Simulation summary

PET-OMat-S (machine-learned potential) gives TaMnPd6 [P4/mmm, #123] a shear modulus (Hill average) of 80.27 GPa, a Young's modulus (Hill average) of 207.6 GPa, an elastic constant C11 of 250.3 GPa, an elastic constant C12 of 128.3 GPa, an elastic constant C13 of 130.0 GPa and an elastic constant C33 of 227.8 GPa.

HSE06+D3(BJ) gives Zr3S3Se2Te [P3m1, #156] (remark: doubtful: it includes the strain energy of another functional's geometry) a formation energy of -1.59 eV/atom.

r2SCAN gives Cu2In [I4/mmm] a volume of 14.8 Å³/atom.

r²SCAN0 predicts that BeOsSi [I4mm, #107] has a calculated smallest direct gap of 3.272 eV.

r2SCAN predicts that Ti4CrMoPt2 [P4/mmm] (on the lattice of Ti4CrMoCo2) (remark: doubtful: the cells may be in different spin or electronic states, so their differences needn't come from the stated change) has a density of states within about 0.2 eV of the Fermi level of 0.602 states/eV per atom, a shear modulus (Hill average) of 69.85 GPa, a Young's modulus (Hill average) of 191.0 GPa, an elastic constant C11 of 349.6 GPa, an elastic constant C12 of 204.5 GPa and an elastic constant C13 of 168.7 GPa.

HSE06 predicts that Ga4AlAs3Sb2 [Imm2, #44] has a lattice constant a of 4.152 Å, a lattice constant b of 4.153 Å, a lattice constant c of 29.21 Å, a density of 5.105 g/cm³, a mean distance to the nearest neighbour of 2.526 Å and a shortest distance from Sb to its first shell of neighbours of 2.611 Å.

optPBE-vdW predicts that TiW2CrN4 [P3m1, #156] (biaxially strained by -3.6% in the (0001) plane) has a density of states within about 0.4 eV of the Fermi level of 0.490 states/eV per atom.

r2SCAN gives CuSn [P6/mmm] a density of 7.902 g/cm³, a mean distance to the nearest neighbour of 2.716 Å, a lattice constant a of 5.379 Å, a lattice constant c of 4.585 Å and a mean distance from the Cu site to its 10 nearest neighbours of 2.721 Å.

r2SCAN predicts that Nb3Ta2Mo2 [R-3m, #166] has an elastic constant C33 of 311.5 GPa, an elastic constant C44 of 74.16 GPa, a Poisson's ratio (Hill average) of 0.389, a longitudinal speed of sound in a polycrystal of 4.888 km/s, a transverse speed of sound in a polycrystal of 2.086 km/s and an elastic Debye temperature of 271.8 K.

HSE06 predicts that LuTaSe4 [P2/c] has a calculated smallest direct gap of 1.238 eV and a median energy of the optical transitions of 3.987 eV.

r²SCAN0 gives monoclinic Cu2SiS3 a volume of 17.6 Å³/atom.

SCAN gives HgCd5S4Te2 [P3m1] a calculated band gap of 0.00 eV.

DSH predicts that Al2Ge2O7 [C2/m, #12] (at 9 gigapascals) has a calculated smallest direct gap of 7.782 eV.

WC predicts that CrGaBr2F [P4/mmm, #123] (FM) has a magnetic moment of 0.80 μB/atom.

r²SCAN+rVV10 gives Ge4SSe3 [Pm, #6] (uniaxial ε_[010] = +2%, ε⊥ = 0) (remark: doubtful) an electron effective mass of 0.28 m_e.

As measured, Nb (Im-3m) has a volume of 18.56 Å³/atom (diffraction). GFN1-xTB (tight binding) predicts that A15 Nb has a volume of 20.1 Å³/atom.

SevenNet-0 (machine-learned potential) gives CsPO2 [P3_121, #152] a formation energy of -1.83 eV/atom.

optB88-vdW predicts that LiTaTe2 [P6_3/mmc, #194] has a hole mass (harmonic mean over directions) of 0.900 m_e, a shear modulus (Hill average) of 35.08 GPa, a Young's modulus (Hill average) of 87.09 GPa, an elastic constant C11 of 114.7 GPa and an elastic constant C12 of 33.94 GPa.

BEEF-vdW gives Pb2Ge5SeTe6 [R3m, #160] a calculated smallest direct gap of 0.602 eV.

HSE06 predicts that LuPt2Al [Fm-3m, #225] has a lowest optical phonon at the zone centre (negative if imaginary) of 59.09 cm⁻¹.

LAK gives rock-salt TiC [Fm-3m] (-0.5% uniaxial strain along [110]) a density of states within about 0.2 eV of the Fermi level of 0.117 states/eV per atom.

rev-vdW-DF2 predicts that PtTaF6 [C2/m] has a formation energy of -2.30 eV/atom.

SevenNet-l3i5+D3(BJ) (machine-learned potential) predicts that Y2SSe2 [R3m, #160] (remark: without LO-TO splitting) has a highest zone-center phonon of 267 cm-1.

r2SCAN predicts that Be4FePb [F-43m, #216] has a volume of 10.6 Å³/atom.